When ordered InSe0.5S0.5 (Pmn21) is calculated with PET-MAD-S 1.6+D3(BJ) (machine-learned potential), the E_form is -0.70 eV per atom. When a sheet of GeScSbSe4 (R3m) (1 layer) is calculated with PBE+D3(BJ) (remark: doubtful), the ionization potential is 4.93 eV. We ran DFT (PBE) on substitutional Ge on the Ga site (GeGa) in ordered Sc0.5Ga0.5N (R-3m) (sublattice concentration 1/7) (remark: doubtful) and found that its net magnetic moment of the simulation cell (spin only) is 0.321 μB and its max. atomic spin moment ms is 0.033 μB. When GaAlNAs (P3m1) is calculated with DFT (PBE), the a-axis length is 3.605 Å and the lattice constant c is 12.02 Å. We ran DFT (PBE) on a (110) thin film of muriate of potash (KCl) (thickness ≈ 8 Å, Na substituted for the outermost K) and found that its avg. NN distance rNN is 3.091 Å, its thickness t measured between outermost atomic centres is 5.101 Å and its substituent–host nearest-neighbor distance in the film is 2.996 Å. We ran DFT (PBE) on a (11-20)-oriented surface of SrGeMoO6 (P312) (7.7-Å-thick slab) and found that its calculated band-gap energy is 1.42 eV. Experiment gives CuI (F-43m) an ionisation energy of 6 eV (photoemission threshold). When a freestanding sheet of cuprous iodide (CuI) (P3m1) (3 ML) is calculated with hybrid DFT (HSE06), the ionization potential is 5.58 eV. We ran DFT (r2SCAN) on the (100) surface of In3Al2As5 (Imm2) (4.2 Å film) and found that its electron affinity χ is 3.64 eV. When Ag3Cu2AuIn2 (Pmm2) is calculated with DFT (PBEsol), the density of electronic states g(E) within roughly 0.4 eV on either side of the Fermi level is 0.285 states/eV per atom and the mixing energy relative to Ag3Cu3In2 and Ag3Au3In2 in the Pmm2 structure is -11.24 meV atom⁻¹. When a (11-20)-oriented surface of Al2NP (P3m1) (8.6-Å-thick slab) is calculated with DFT (r2SCAN), the calculated Eg^dir is 1.552 eV. Experiment gives In0.5Ga1.5O3 (alloy) a band gap of 4.55 eV (PLD film). When ordered In0.5Ga1.5O3 (Cm) is calculated with PBE0@PBE, the calculated width of the largest electronic gap close to EF is 4.033 eV and the calculated HOMO-LUMO gap is 4.033 eV. We ran DFT (PBE) on TiSnO4 (I-4m2) and found that its a-axis length is 3.885 Å and its lattice constant c is 10.39 Å. We ran DFT (PBE) on BaCr2As2 (I4/mmm) (remark: not the ground state; doubtful: it includes the strain energy of another functional's geometry) and found that its E_form is -0.47 eV per atom. We ran SevenNet-l3i5 (machine-learned potential) on Hf2Ti2AlN3 (P63/mmc) and found that its C44 is 85.29 GPa and its VRH Poisson's ratio is 0.293. We ran PET-MAD-S 1.6 (machine-learned potential) on In4AlP3Sb2 (Cm) and found that its average volume per atom is 28.0 Å³ per atom. When a neutral H interstitial in TiMo7N8 (P3m1) (32-atom cell, from the pure elements) is calculated with r2SCAN+D3(BJ)-ATM (remark: doubtful: it includes the strain energy of another functional's geometry), the ΔEf is 1.85 eV. When a (110)-oriented surface of ordered In0.5Ga0.5 (Pm-3m) (12.5-Å-thick slab) is calculated with DFT (r2SCAN), the work function φ is 3.95 eV. When the (010) surface of PtPdMg2 (C2/m) (6.0 Å film) is calculated with DFT (r2SCAN) (remark: doubtful: it includes the strain energy of another functional's geometry), the surface energy σ is 1.15 J m⁻². When a (001)-oriented surface of pyrite-type CdSe2 (13.5-Å-thick slab) is calculated with DFT (PBEsol) (remark: doubtful: it includes the strain energy of another functional's geometry), the surface energy σ is 0.29 J m⁻². We ran rev-vdW-DF2 on BiSbTe3 (P3m1) and found that its calculated HOMO-LUMO gap is 0.102 eV. We ran DFT (PBEsol) on In2Bi (P-6m2) and found that its density of electronic states g(E) within roughly 0.4 eV on either side of the Fermi level is 0.481 states/eV per atom. We ran DFT (PBE) on Ba2SrZr3O9 (P4/mmm) and found that its a-axis length is 4.209 Å and its lattice constant c is 12.62 Å. In experiments on CdS (P63mc), the ionisation energy is 7.26 eV (photoemission). When the (10-10) surface of CdS (P63/mmc) (6.6 Å film) is calculated with HSE06@PBE, the ionization potential is 6.21 eV. Experimentally, MgO (Fm-3m) has an electron affinity of 1.2 eV. When a (110)-oriented surface of magnesia (MgO) (9.0-Å-thick slab) is calculated with PBE+D3, the electron affinity χ is 2.63 eV. We ran DFT (PBEsol) on a (101)-oriented surface of ditantalum silicide (Ta2Si) (I4/mcm) (9.7-Å-thick slab) and found that its density of electronic states g(E) within roughly 0.2 eV on either side of the Fermi level is 0.833 states/eV per atom. When a neutral Li interstitial in GeSi3O8 (C2) (24-atom cell) is calculated with DFT (PBEsol), the largest displacement magnitude among host-lattice atoms is 0.220 Å. When Rb4MoS4 (P-43m) is calculated with PET-OMat-S (machine-learned potential), the average volume per atom is 34.4 Å³ per atom. We ran DFT (PBEsol) on a neutral Th-site vacancy (VTh) in ThRu2Ge2 (I4/mmm) (25-atom supercell) and found that its density of electronic states g(E) within roughly 0.4 eV on either side of the Fermi level is 0.559 states/eV per atom. When ordered Sn0.75Si0.25S2 (C2) is calculated with PET-OMat-S (machine-learned potential), the bulk modulus B is 14 GPa. When substitutional Mn on the Ti site (MnTi) in TiTaC2 (P4/mmm) (sublattice concentration 1/8) is calculated with DFT (r2SCAN), the substitution energy is 3.12 eV. When substitutional Si on the Sb site (SiSb) in Ga3PAsSb (P3m1) (sublattice concentration 1/4) is calculated with DFT (PBEsol), the a-axis length is 4.002 Å, the lattice constant c is 9.955 Å, the mean distance between the dopant and its 4 nearest neighbours is 2.374 Å and the relative change in volume per atom is -2.848 %. When a freestanding sheet of HfZrSe3Te (P21/m) (1-layer slab) is calculated with PBE+D3(BJ), the cleaving energy is 0.44 J m⁻².